Computed values

With PET-OMat-S (machine-learned potential), we obtain for Sr₂Pd₃ZnGa₄ in P-4m2 a volume of 20.7 A^3/atom.
With BEEF-vdW, we obtain for FePt₅ in P4/mmm a volume of 15.4 A^3/atom.
With r2SCAN, we obtain for ordered Cd₀.₇₅Hg₀.₂₅Te in Fmm2 (-0.75% uniaxial strain along [110]) a volume of 35.2 A^3/atom.
Calculations on NbW₇ in P4/mmm (at 12 GPa) with OFR2 yield a volume of 15.4 A^3/atom.
With GFN1-xTB (tight binding), we obtain for In₅AlP₅As in P3m1 a volume of 25.8 A^3/atom.
Calculations on MoRhNi₂ in P4/mmm with r2SCAN yield a volume of 12.5 A^3/atom.
Calculations on TiRh in P4/mmm with HSE06 yield a volume of 14.6 A^3/atom. Experiment gives it a volume of 14.95 Å³/atom (diffraction).
Calculations on In₂Pt in I4/mcm with SevenNet-0 (machine-learned potential) yield a volume of 21.5 A^3/atom. As measured, In2Pt (Fm-3m) has a volume of 21.37 Å³/atom (diffraction).